DFT results

[Stillinger-Weber (force field)] HgZn3SSe3 (space group No. 8): bulk modulus = 69 GPa
[GGA-PBEsol] BaGaSnSb3 (space group No. 11): bulk modulus = 28 GPa
[MACE-MPA-0 (machine-learned potential)] oP10-chromium tetraboride: bulk modulus = 328 GPa [experiment: bulk modulus 232 GPa]
[GGA-PBEsol] BeCuGaSe3 (space group Cm): bulk modulus = 74 GPa
[HSE06 hybrid DFT] MoCoRhCu (space group No. 119): bulk modulus = 260 GPa
[r2SCAN meta-GGA] MoCuRu3Ni3 (space group Pmm2): bulk modulus = 247 GPa
[GGA-PBEsol] CsLiTeBr2Cl4 (space group No. 5): bulk modulus = 13 GPa
[PET-OMat-S (machine-learned potential)] RbAlPH (space group No. 186): bulk modulus = 35 GPa
[PET-MAD-S 1.6 (machine-learned potential)] NbV3B4 (space group No. 8): bulk modulus = 240 GPa
[PET-OMat-S (machine-learned potential)] SnC6Si (space group I-4): bulk modulus = 244 GPa
[HSEsol] Sc2AlN (space group No. 194): bulk modulus = 120 GPa
[GGA-PBEsol] CsGaBiH (space group No. 156): bulk modulus = 23 GPa
[r2SCAN meta-GGA] RhIrPt2 (space group No. 22): bulk modulus = 302 GPa
[r2SCAN meta-GGA] Ca2Pd5PtAl4 (space group No. 65): bulk modulus = 120 GPa
[GGA-PBEsol] Au4Li3 (space group No. 71): bulk modulus = 82 GPa
[PET-MAD-S 1.6 (machine-learned potential)] Ag5AuGe2 (space group Amm2): bulk modulus = 97 GPa
[GGA-PBEsol] TiTaCo2 (space group No. 123): bulk modulus = 225 GPa
[PET-OMat-S (machine-learned potential)] NbWMn4 (space group No. 164): bulk modulus = 226 GPa
[GGA-PBEsol] scheelite-type strontium molybdate (space group No. 88): bulk modulus = 72 GPa [experiment: bulk modulus 71 GPa (scheelite, powder, 300 K, high-pressure x-ray diffraction)]
[EAM (force field)] TaWCo3 (space group No. 9) (remark: doubtful: it relaxed to a cell whose proportions differ from the given one's by over 8%): bulk modulus = 236 GPa
[r2SCAN meta-GGA] Lu3Ru2Ni (space group P4/mmm): bulk modulus = 123 GPa
[GGA-PBEsol] Mg3IrGa3Ge2 (space group P-62m): bulk modulus = 81 GPa
[EAM (force field)] Co3Cu4Ni (space group No. 6): bulk modulus = 142 GPa
[GGA-PBEsol] MnPd3Ga2 (space group No. 123): bulk modulus = 159 GPa
[GGA-PBEsol] PtGe2 (space group Fm-3m): bulk modulus = 131 GPa
[PET-OMat-S (machine-learned potential)] Mg3Ir2Ag (space group P4/mmm): bulk modulus = 102 GPa
[PET-MAD-S 1.6 (machine-learned potential)] Ga2Al2PSb3 (space group No. 8): bulk modulus = 56 GPa
[GGA-PBEsol] W3CrB4 (space group No. 44): bulk modulus = 349 GPa
[GGA-PBEsol] Ca3Ni4In4 (space group I-43m): bulk modulus = 75 GPa
[HSE06 hybrid DFT] Ru9Ir (space group No. 187): bulk modulus = 371 GPa
[GGA-PBEsol] K2IrO4 (space group No. 12): bulk modulus = 62 GPa
[GGA-PBEsol] MgHfO3 (space group R-3): bulk modulus = 155 GPa